Simulation summary

Na2BaMg(PO4)2 (space group P-3m1) by HSE06 → theoretical smallest direct band-gap energy E_g,dir 6.88 eV, density ρ 3.84 g/cm³, signed distance to the hull of all other phases (positive above) -18 meV/atom
Cs3AgO (space group R-3) by HSE06 → theoretical smallest direct band-gap energy E_g,dir 2.21 eV
bromine(III) fluoride (space group P212121) by r²SCAN+rVV10 → theoretical smallest direct band-gap energy E_g,dir 3.40 eV
hexagonal cesium magnesium trichloride (space group P63/mmc) by HSE06 → theoretical smallest direct band-gap energy E_g,dir 6.65 eV; vs experiment: band gap = 8.5 eV
HgNbO3 (space group P-31m) by r²SCAN+D4 → theoretical smallest direct band-gap energy E_g,dir 2.75 eV
KAcSiSe4 (space group P21) by HSE06 → theoretical smallest direct band-gap energy E_g,dir 3.15 eV
Cd5Zr2S4Cl10 (space group P2) by r²SCAN+rVV10 → theoretical smallest direct band-gap energy E_g,dir 2.02 eV
TlYSe2 (space group R-3m) by HSE06 → theoretical smallest direct band-gap energy E_g,dir 2.58 eV, bandgap calculated with spin–orbit coupling (SOC) 1.62 eV
BaGa2Se2S2 (space group Cccm) by r²SCAN → theoretical smallest direct band-gap energy E_g,dir 2.93 eV
zinc chromite (space group Fd-3m) by r²SCAN+U → theoretical smallest direct band-gap energy E_g,dir 3.09 eV
Be4SbI5 (space group Pmm2) by HSE06 → theoretical smallest direct band-gap energy E_g,dir 2.30 eV
CsInW2O8 (space group P-3) by HSE06 → theoretical smallest direct band-gap energy E_g,dir 6.38 eV